{"formula": "wurtz-stannite copper zinc silicon sulfide", "case": "P = 5 GPa", "xc": "SevenNet-l3i5 (machine-learned potential)", "atomic volume [Å³/atom]": 17.3, "measured": "Cu2ZnSiS4 (Pmn21) at ambient pressure: volume = 18.26 Å³/atom (296 K, diffraction)"}
{"formula": "SrRuP", "sg": "P4/nmm", "case": "-0.8% biaxial strain in the (001) plane", "xc": "DFT (r2SCAN)", "strain perpendicular to the (001) plane [%]": 0.643}
{"formula": "Al3MnNi2", "sg": "P4/mmm", "xc": "hybrid DFT (HSE06)", "theoretical band-gap energy [eV]": 0.00}
{"formula": "Cl4Ga2HgPb", "sg": "C2/m", "xc": "r2SCAN+SOC", "theoretical band-gap energy [eV]": 1.73}
{"formula": "Rh3W2Zn", "sg": "P4/mmm", "xc": "DFT (r2SCAN)", "intrinsic resistivity at 300 K [μΩ·cm]": 10.8}
{"formula": "HfLiZn", "sg": "P-6m2", "xc": "DFT (PBEsol)", "electronic density of states near the Fermi level (within about 0.2 eV) [states/eV per atom]": 0.602, "average band velocity magnitude at EF [10⁵ m/s]": 3.452, "modulus of rigidity (Hill average) [GPa]": 42.16, "Hill-averaged Young's modulus [GPa]": 106.6, "single-crystal elastic constant C11 [GPa]": 145.9, "single-crystal elastic constant C12 [GPa]": 32.12}
{"formula": "NbTa2W2", "sg": "C2/m", "xc": "DFT (r2SCAN)", "atomic volume [Å³/atom]": 17.0}
{"formula": "Br2Cl4MoRb2", "sg": "I4/mmm", "case": "constrained to the Cs2MoCl4Br2 lattice", "xc": "PET-OMat-S (machine-learned potential)", "lowest optical phonon frequency at Γ (imaginary shown as negative) [1/cm]": -25.40}